We ran r²SCAN+SOC on the (010) surface of TiMo2NbC4 (titanium molybdenum niobium carbide) in C2/m (film thickness 7.7 Å) and found that its calculated electronic band gap is 0.0 eV. We ran r2SCAN meta-GGA on Ga3Al3Sb2PAs3 in Cm and found that its calculated electronic band gap is 1.2 eV. We ran AM05 on Zn2Si2P3Sb in C2 and found that its calculated electronic band gap is 0.9 eV. In experiments on bulk LaAgSb2 (P4/nmm), the band gap is 0 eV (a metal, no gap). When the (100) surface of LaAgSb2 in P4/nmm (6.6 Å film) is calculated with WC, the calculated electronic band gap is 0.0 eV.